[r2SCAN+rVV10] rhombohedral Ba6N2Te3 (space group R-3c, no. 167): highest phonon frequency = 391 cm-1, highest longitudinal phonon frequency at gamma = 389 cm-1, mean phonon frequency = 119 cm-1, Debye temperature of the mean phonon frequency = 228 K, widest phonon gap = 38 cm-1, zero point energy = 22.1 meV/atom
[r²SCAN] βII-lithium zinc silicate (remark: without LO-TO splitting): top optical phonon = 926 cm⁻¹
[HSE06 + SOC] cubic HfV2O7 (hafnium pyrovanadate) (space group Pa-3, no. 205), holes (remark: The holes are so heavy that they may hop rather than move in bands, which the calculation assumes): Seebeck coefficient at 900 K (doping 1e+18 per cm³) = 835 μV/K, Seebeck coefficient at 900 K (doping 1e+19 per cm³) = 637 μV/K, Seebeck coefficient at 900 K (doping 1e+20 per cm³) = 438 μV/K, Seebeck coefficient at 900 K (doping 1e+21 per cm³) = 239 μV/K
[r²SCAN] SrTa2O6 (space group P4/mmm): highest mode slope = 7.2 cm-1/GPa, highest mode Gruneisen parameter = 1.72, least Gruneisen parameter of modes from 50 cm-1 = -2.29, bulk modulus = 217 GPa
[r2SCAN+U] LaCoSeO6 (space group P312): mean longitudinal polar phonon = 53 meV
[r²SCAN] 2H delafossite copper gallium oxide (remark: without LO-TO splitting): top optical phonon = 767 cm⁻¹ [expt.: CuGaO2 (rhombohedral delafossite, R-3m): highest zone-centre phonon 729 cm⁻¹ (Raman spectroscopy)]
[r²SCAN] orthorhombic SiO2 (silica) (space group C222_1, no. 20) (remark: signs depend on the cell's orientation): Pockels coefficient (r41) = 0.20 pm/V, Pockels coefficient (r63) = 0.18 pm/V, Pockels coefficient (r52) = 0.16 pm/V
[r²SCAN] pyrochlore samarium stannate, calculated at 600 K: cubic forces at classical thermal displacements percent of harmonic = 19, four phonon percent of heat carrying phonons scattering = 15, tunnelling percent of conductivity = 23
[r2SCAN + SOC] hexagonal BaZn3ScGaO7 (space group P6_3mc, no. 186), holes: Seebeck coefficient at 300 K (doping 1e+18 per cm³) = 751 μV/K, Seebeck coefficient at 300 K (doping 1e+19 per cm³) = 552 μV/K, Seebeck coefficient at 300 K (doping 1e+20 per cm³) = 355 μV/K, Seebeck coefficient at 300 K (doping 1e+21 per cm³) = 162 μV/K
[r2SCAN + SOC] LN-type zinc metatitanate, holes: highest power factor over relaxation time (300 K) = 15 ×10¹⁰ W/(m K² s), highest power factor over relaxation time (600 K) = 38 ×10¹⁰ W/(m K² s), highest power factor over relaxation time (900 K) = 51 ×10¹⁰ W/(m K² s)
[HSE] monoclinic YZrO3 (space group C2, no. 5): electronic permittivity = 5.93, refractive index = 2.43, birefringence = 0.129, reflectance below the gap = 0.174, electronic polarisability = 10.3 Å³ per formula unit
[r²SCAN] SrSi(BO3)2 (space group R-3): rms displacement along one axis at 0 K (Sr) = 0.041 Å, rms displacement along one axis at 0 K (Si) = 0.040 Å, rms displacement along one axis at 0 K (B) = 0.050 Å, rms displacement along one axis at 0 K (O) = 0.053 Å